Calculated properties

crystal & space group & system & experiment & method & remark & atomic volume [Å³ per atom] \\
\hline
rocksalt CaSe & Fm-3m & under 4 GPa & - & DFT (LDA) & - & 23.0 \\
α-Sn & Fd-3m & -1.2% biaxial strain in the (111) plane & unstrained Sn (Fd-3m): volume = 34.19 Å³/atom (diffraction) & DFT-PBE & - & 35.9 \\
B2 CoAl & - & - & - & DFT-PBE & - & 11.6 \\
ScAl2In & P4/mmm & - & - & PET-OMAD-S (machine-learned potential) & - & 18.5 \\
rock-salt SrSe & Fm-3m & - & volume = 30.23 Å³/atom (diffraction) & PET-OMAD-S (machine-learned potential) & - & 29.8 \\
GaBPSb & P3m1 & ε_biax = +3% in the (0001) plane & - & DFT-PBEsol & - & 20.0 \\
cristobalite-type BPO4 & I-4 & ε_biax = +1% in the (110) plane & unstrained BPO4 (I-4): volume = 10.38 Å³/atom (diffraction) & DFT-r2SCAN & - & 10.7 \\
ordered Ge0.25Si0.75 & P3m1 & ε_biax = -1.6% in the (0001) plane & - & GFN1-xTB (tight binding) & - & 22.0 \\
rock-salt PbSe & Fm-3m & -2% uniaxial strain along [001] & unstrained PbSe (Fm-3m): volume = 28.71 Å³/atom (diffraction) & PET-MAD-S 1.6 (machine-learned potential) & - & 29.1 \\
SrMg2Bi2 & P-3m1 & - & - & DFT-PBE & - & 33.0 \\
K2CuBr4 & P4/mmm & - & - & DFT-PBEsol & doubtful & 32.7 \\
ZrTaC2 & P4/mmm & 1/1 superlattice & - & PET-OMat-S (machine-learned potential) & - & 12.0 \\